Au6 In1 Sn1 [#47] by PBEsol → volume 18.7 Å³ per atom
Sc2CrNi9 [P4/mmm], +1.5% uniaxial strain along [001] by PBEsol → volume 11.7 Å³ per atom
HfTi3C3Si [R3m], -0.5% uniaxial strain along [0001] by PET-OMAD-S (machine-learned potential) → volume 12.0 Å³ per atom
Mo1 Si2 Zr2 [#12] by PBEsol → volume 17.1 Å³ per atom
Ta7 W1 [#65], +1% [100] uniaxial strain by PET-MAD-S 1.6 (machine-learned potential) → volume 17.8 Å³ per atom
Au1 In3 Sr1 [#107] by HSE06 → volume 26.5 Å³ per atom
Y2ScGaN4 [I-4m2] by PET-MAD-S 1.6 (machine-learned potential) → volume 12.8 Å³ per atom
HfZrTi2N4 [R3m], at 3 GPa by MACE-MPA-0 (machine-learned potential) → volume 10.7 Å³ per atom
Pt3Ir2Co5 [P3m1] by PBEsol → volume 12.9 Å³ per atom
Bi1 O6 Sb1 Sc2 [#146] by SevenNet-0 (machine-learned potential) → volume 14.7 Å³ per atom
C3H7PO2 [#2], pressure: 3 GPa by rVV10 → volume 8.5 Å³ per atom
rutile RuO2 by r²SCAN → volume 10.4 Å³ per atom [measured: volume = 10.46 Å³/atom (diffraction)]
Cd3 Hg1 Se2 Te2 [#160], biaxially strained by -3% in the (10-10) plane by SOGGA → volume 30.1 Å³ per atom
Ni3 Ti1 [#59] by r²SCAN+rVV10 → volume 11.4 Å³ per atom [measured: Ni3 Ti1 (P63/mmc): volume = 11.67 Å³/atom (diffraction)]
Al1 B3 N4 [#160] by PET-OMat-S (machine-learned potential) → volume 7.1 Å³ per atom
Cu3SbTe4 [P-43m] by MACE-MPA-0 (machine-learned potential) → volume 28.9 Å³ per atom
Al1 O4 W1 [#71], pressure: 10 GPa by PET-MAD-S 1.6 (machine-learned potential) → volume 9.7 Å³ per atom [measured: Al1 O4 W1 (C2/m) at ambient pressure: volume = 9.78 Å³/atom (diffraction)]
Al8 Cu3 Ir1 Ru4 [#38] by PBEsol → volume 13.1 Å³ per atom
C3 N6 Y2 [#12], biaxially strained by +1.2% in the (001) plane by PBEsol → volume 12.7 Å³ per atom
Fe2 Ir7 Mn1 Ni2 [#35] by PET-OMat-S (machine-learned potential) → volume 13.3 Å³ per atom
Cd6 Mg2 Se5 Te3 [#156] by PBEsol → volume 30.0 Å³ per atom
C4H5N3O5 [#2] by rVV10 → volume 9.5 Å³ per atom [measured: volume = 9.84 Å³/atom (170 K, diffraction)]
Pd1 Si2 [#12] by r²SCAN → volume 15.6 Å³ per atom
Zr3O [R-3c] by HSE06 → volume 17.8 Å³ per atom [measured: volume = 17.83 Å³/atom (diffraction)]
C10H4Br2N4S4 [P21/c] by LDA → volume 13.8 Å³ per atom [measured: volume = 15.41 Å³/atom (296 K, diffraction)]
Co2 In2 Pd3 [#12], biaxially strained by -1.5% in the (100) plane by PBEsol → volume 14.7 Å³ per atom
Y2SbTe [P4/mmm] by r²SCAN → volume 29.6 Å³ per atom
Ba3 Ge2 O6 Sr1 [#164], biaxially strained by -1% in the (10-10) plane by HSE06 → volume 18.5 Å³ per atom
Al3Te2Se2 [C2/m], +0.75% biaxial strain in the (100) plane by PET-MAD-S 1.6 (machine-learned potential) → volume 23.8 Å³ per atom
Cd4 Hg1 Se3 Te2 [#8] by SevenNet-l3i5 (machine-learned potential) → volume 32.7 Å³ per atom
C12H4F4I2O2 [P-1] by PET-MAD-S 1.6+D3(BJ) (machine-learned potential) → volume 13.9 Å³ per atom [measured: volume = 14.75 Å³/atom (296 K, diffraction)]
La2Cu6Ga [P-3m1] by PET-MAD-S 1.6 (machine-learned potential) → volume 17.1 Å³ per atom